DFT results

ferroelectric LiNbO3 (R3c) | r²SCAN-L | computed direct gap E_g,dir: 3.755 eV [experiment: smallest direct gap = 4.3 eV (single crystal, 298 K, direct transition)]
Ba4 Bi2 Cd1 N2 Sr1 (Cmmm) | HSE12 | computed direct gap E_g,dir: 0.542 eV
Si1 Sn1 (F-43m), (111) in-plane biaxial strain of -0.75% | PBEsol+SOC | computed direct gap E_g,dir: 0.514 eV
C6H18Br2N2Pd (C2/m) | PBEsol | computed direct gap E_g,dir: 1.846 eV
In2 O6 Pb1 Sn1 (R-3) | HSE06 | computed direct gap E_g,dir: 3.156 eV
Ca1 Cd3 O4 (Cmmm) | PBEsol | computed direct gap E_g,dir: 0.165 eV
rock-salt YN (Fm-3m) | HSE06 | computed direct gap E_g,dir: 1.550 eV [experiment: smallest direct gap = 1.45 eV (powder, optical absorption edge)]
wolframite-type InVO4, ε_biax = +2% in the (100) plane, all other strains zero | HSE06 | computed direct gap E_g,dir: 2.910 eV
Al1 In1 P2 (P3m1), fixed InAlAs2 cell | DSH | computed direct gap E_g,dir: 1.787 eV [experiment: Al0.5In0.5P (alloy, F-43m): smallest direct gap = 2.69 eV (film, 5 K)]
Rb1 Se4 Tl1 Y2 (P-6m2), (11-20) in-plane biaxial strain of -1% | SG4 | computed direct gap E_g,dir: 2.364 eV
Ag2GeO3 (Cc) | HSE06 | computed direct gap E_g,dir: 2.011 eV
Li2PtH6 (Fm-3m), +1% uniaxial strain along [110] | DD-RSH-CAM | computed direct gap E_g,dir: 6.351 eV
Ba1 Cr1 O4 (I4_1/a), -1.5% strain along the [100] axis, no transverse cell relaxation | HSE06 | computed direct gap E_g,dir: 3.959 eV [experiment: unstrained Ba1 Cr1 O4 (Pnma): band gap = 2.63 eV]
Ga2Al3B3N8 (P-6m2) | HSE06+D3(BJ) | computed direct gap E_g,dir: 2.826 eV | median optical excitation energy: 8.870 eV
WSTe (P63mc) | HSE06@PBE | computed direct gap E_g,dir: 1.966 eV
C1 O2 (Pa-3), under 1 GPa pressure | HSE06+D3 | computed direct gap E_g,dir: 8.693 eV
C4H9N7 (P21/m), at 6 GPa | r²SCAN+rVV10 | computed direct gap E_g,dir: 4.726 eV
Ag2SiO3 (P212121), +0.8% uniaxial strain along [010] | HSE06 | computed direct gap E_g,dir: 2.075 eV
Ag1 Cd1 Cu1 Ge1 Se2 Te2 (P1), uniaxially strained by +1% along [010] | HSE06 | computed direct gap E_g,dir: 0.660 eV
Ca1 Cl4 Sn1 (C2/m) | HSE06 | computed direct gap E_g,dir: 3.908 eV
wurtzite InP, [0001]–[1-100] shear strain: +2.25% | RS-DDH | computed direct gap E_g,dir: 1.182 eV [experiment: InP (P63mc): band gap = 1.42 eV (nanostructure, 300 K, photoluminescence)]
Be3 Cd1 Hg3 S7 (R3m), uniaxially strained by +1% along [0001] | HSE06 | computed direct gap E_g,dir: 1.111 eV
Cr2 S3 Se1 (P3m1), (0001) in-plane biaxial strain of +0.5% | HSE06+D3(BJ) | computed direct gap E_g,dir: 0.788 eV
Al1 As1 Ga1 P1 (P3m1) | DD-PBE0 | computed direct gap E_g,dir: 1.691 eV